{"formula": "ZnCd5S4Se2", "sg": "P3m1", "xc": "PET-OMAD-S+D3(BJ) (machine-learned potential)", "mean atomic volume [Å³/atom]": 24.1}
{"formula": "bismuth rhodium iodide BiRhI6", "sg": "C2", "case": "-0.75% strain applied along the [100] axis", "xc": "r²SCAN+D3(BJ)", "mean atomic volume [Å³/atom]": 38.7}
{"formula": "InZrAg", "sg": "P63/mmc", "xc": "GGA-PBEsol", "mean atomic volume [Å³/atom]": 19.8}
{"formula": "intermetallic LuNi4Al", "sg": "F-43m", "xc": "optB88-vdW", "mean atomic volume [Å³/atom]": 13.4}
{"formula": "Zr4CN", "sg": "Cmmm", "case": "+1% biaxial strain in the (010) plane", "xc": "HSE", "mean atomic volume [Å³/atom]": 16.7}
{"formula": "intermetallic MgCdZn", "sg": "Imma", "xc": "r²SCAN", "mean atomic volume [Å³/atom]": 19.1}
{"formula": "intermetallic Ti3Nb2Co", "sg": "P4/mmm", "xc": "GGA-PBEsol", "mean atomic volume [Å³/atom]": 15.4}
{"formula": "potassium telluride (K2Te)", "sg": "Fm-3m", "measured": "volume = 46.50 Å³/atom (diffraction)", "xc": "PET-MAD-S 1.6 (machine-learned potential)", "mean atomic volume [Å³/atom]": 45.2}
{"formula": "B4P2AsSb", "sg": "Pmm2", "xc": "GFN1-xTB (tight binding)", "mean atomic volume [Å³/atom]": 13.3}
{"formula": "B2 ruthenium aluminide", "sg": "Pm-3m", "measured": "volume = 13.39 Å³/atom (diffraction)", "xc": "CHGNet 0.3.0 (machine-learned potential)", "mean atomic volume [Å³/atom]": 13.5}
{"formula": "scandium gallium phosphide Sc2GaP", "sg": "Cmcm", "xc": "optPBE-vdW", "mean atomic volume [Å³/atom]": 19.7}
{"formula": "CaHfAu2", "sg": "P4/mmm", "xc": "r²SCAN+rVV10", "mean atomic volume [Å³/atom]": 21.3}